First-principles data

At the phonons alone in r2SCAN, at 300 K level, ScRh₂In (Fm3̄m, cubic) shows an electronic mean free path ℓ at T = 300 K calculated with r²SCAN of 40.4 nm.

According to r2SCAN+rVV10, Cs₂Cl₃ (P4₂/mnm, tetragonal) has a mass per unit volume of 3.12 g/cc, a formation energy with respect to competing phases of 105 meV/atom, an energy of cohesion of 2.93 eV/atom and a N(E_F) of 0.09 per eV per atom.

According to DFT-r2SCAN, Na3LuO2F2 (R-3m) has a calculated E_gap of 4.3 eV.

According to r2SCAN+rVV10, braggite PdPt₃S₄ has a total magnetic moment per atom of 0.0 Bohr magnetons per atom.

According to r2SCAN+rVV10, Ca4Hf5N8 (P-3m1) has a mass per unit volume of 8.35 g/cc, a formation energy with respect to competing phases of 30 meV/atom, an energy of cohesion of 6.52 eV/atom and a N(E_F) of 0.19 per eV per atom.

At the DFT-r2SCAN level, ScTa₃N₆ (R3̄, rhombohedral) shows a total magnetic moment per atom of 0.0 Bohr magnetons per atom.

According to r2SCAN+rVV10, NaMgSb (Pnma) has an effective mass of electrons of 0.53 m0.

At the r2SCAN+rVV10 level, OsO₂F (P4/mmm, tetragonal) shows a total magnetic moment per atom of 0.0 Bohr magnetons per atom.

According to DFT-r2SCAN, InAlTe₃ (Cc, monoclinic) has a volume of 35 A^3/atom.

According to DFT-HSE06, double perovskite Ba₂CaTeO₆ has a formation energy of -2.4 eV/atom.

At the DFT-r2SCAN level, BaHg₂O₂ (C2/m, monoclinic) shows a calculated E_gap of 2.2 eV.

At the DFT-r2SCAN level, Sn₄As₃ (R3̄m, rhombohedral) shows a bulk resistivity at room temperature of 24 μΩ-cm. In the lab, Sn4As3 (R-3m) shows a resistivity of 34 μΩ cm (single crystal, in the basal plane, 300 K, four-probe).

At the DFT-r2SCAN level, Cs₂CaSiO₄ (Pmn2₁, orthorhombic) shows a volume of 20 A^3/atom.

According to r2SCAN, for one domain at 0 K, KBaIrH6 (F-43m) has a magnitude of d_33 along [001] of 0.0 pC/N.

At the DFT-r2SCAN level, LiMoN₂ (R3m, rhombohedral) (remark: the magnetic order is undecided) shows a total magnetic moment per atom of 0.1 Bohr magnetons per atom.

At the DFT-r2SCAN level, YGeSbO6 (P312) shows an electronic part of the relative permittivity at the r²SCAN level of 3.64.

According to r2SCAN+rVV10, Cs₂S₂O₅ (P2₁/m, monoclinic) has a formation energy of -1.8 eV/atom. As measured, Cs2S2O5 (phase not stated) has a formation enthalpy of -1521 kJ/mol (298 K).

According to r2SCAN+rVV10, YNiRh₂Si₂ (Imma, orthorhombic) has a width of the photon-energy interval showing hyperbolic behaviour of 0.00 eV, a CIE 1976 a,b chroma of 6, a CIE L* of 75, a red–green coordinate a* of 2, a CIELAB b* of 6 and a minimum principal-axis plasma energy ħω_p,min of 2.81 eV.

At the r2SCAN+rVV10 with independent particles and r2SCAN+rVV10's gap level, Na2MgCdP2 (Ibam) shows an independent-particle electronic dielectric constant of 7.91 and a difference in optical absorption threshold between polarizations of 0.36 eV.

According to DFT-r2SCAN, Mg₂V₃CN₄ (R3̄m, rhombohedral) has a volume of 9 A^3/atom.

According to DFT-r2SCAN, Sb₂O₃ (Pnma, orthorhombic) has a calculated E_gap of 3.5 eV. Experimentally, Sb2O3 (senarmontite, Fd-3m) has a band gap of 4.2 eV.

According to DFT-PBEsol, CsKLiGaF₆ (F4̄3m, cubic) has a total magnetic moment per atom of 0.0 Bohr magnetons per atom.

At the DFT-r2SCAN level, Ca₃Zn₆Ga₅ (C2/m, monoclinic) shows a mass per unit volume of 5.38 g/cc, a formation energy with respect to competing phases of 80 meV/atom, an energy of cohesion of 2.42 eV/atom and a N(E_F) of 0.35 per eV per atom.

At the DFT-r2SCAN level, the (2 0 1̄) face of La₂CuGe₂ (C2/m, monoclinic) shows a surface energy γ of 0.7 J/m^2.